Crystal, Symmetry, System, Theory, Mean atomic volume [Å^3/atom], observed
Ba2SrTi3O9, Pm, +2.4% biaxial strain in the (001) plane, PBEsol, 12.8, -
Ga3PAs2, Imm2, -1.5% uniaxial strain along [001], PET-OMAD-S (machine-learned potential), 21.7, -
Tl2SnCl6, Fm-3m, -, r²SCAN, 28.0, volume 27.53 Å³/atom (diffraction)
TiGeO4, F-43m, at 3 GPa, PBEsol, 22.4, -